| Compound | Space group | Case | Theory | Remark | Calculated Eg [eV] | experiment |
|---|---|---|---|---|---|---|
| Ba2DySbO6 | Fm-3m | - | MS0 | - | 0.00 | band gap 4.52 eV (UV-Vis reflectance) |
| Y2Ni2Ga | Immm | (100) surface, 4.1 Å film | HSE06 | - | 0.00 | - |
| BaMoF6 | No. 166 | (11-20) facet, 7.5 Å film | BEEF-vdW | - | 0.34 | - |
| InGaAl4Sb6 | Cm | - | HSE06 | - | 1.24 | - |
| K2TlInAu4I8 | No. 16 | - | evGW@r2SCAN | doubtful: the step to a band edge, which was taken from another method's bands, may not hold here | 4.17 | - |
| MgHfO3 | No. 148 | - | evGW0@r2SCAN | - | 7.61 | - |
| ScHfNi | No. 62 | (001) facet, 15.3 Å film | mBEEF | - | 0.00 | - |
| KLaYMnO5 | No. 44 | - | optB86b-vdW | - | 0.00 | - |
| Zr3NbBi | No. 12 | - | HSE06 | - | 0.00 | - |
| LaFe2PN | No. 63 | - | HSE06 | - | 0.00 | - |
| NbCoGe | No. 62 | - | r2SCAN+rVV10+SOC | - | 0.00 | - |
| SnZnSSe | R3m | - | LDA | - | 0.77 | - |
| ordered Ba0.5Sr0.5NiO3 | No. 187 | - | HISS+SOC | - | 3.89 | - |
| Sn6Se4S | C2 | - | HSE06 | - | 0.00 | - |
| TaSn2 | I4/mcm | (101) surface, 6.5 Å film | MS-PBEl | - | 0.00 | - |
| FeCo5Au2N2 | I4/mmm | - | PBEsol+DMFT | - | 0.00 | - |
| IrPt6Ag | No. 123 | - | HSE03 | - | 0.00 | - |
| SrIn5 | No. 191 | (10-10) facet, 4.5 Å film | r2SCAN+rVV10 | - | 0.00 | - |
| Ge2BiSb3Te8 | No. 8 | - | HSE06 | - | 0.44 | - |
| Hg3STe2 | Cmc21 | (100) surface, 20.0 Å film | HSE06 | - | 0.77 | - |
| ordered In0.25Ga0.75As0.25Sb0.75 | No. 160 | (11-20) facet, 10.8 Å film | HISS | - | 1.27 | - |
| Ag7Cu3 | No. 99 | - | PBEsol | - | 0.00 | - |
| Hf4CuGa | No. 124 | (101) facet, 4.0 Å film | HSE06 | - | 0.00 | - |
| Sr3Cu2Ge3 | Cmcm | (010) surface, 11.4 Å film | HSE12s | - | 0.00 | - |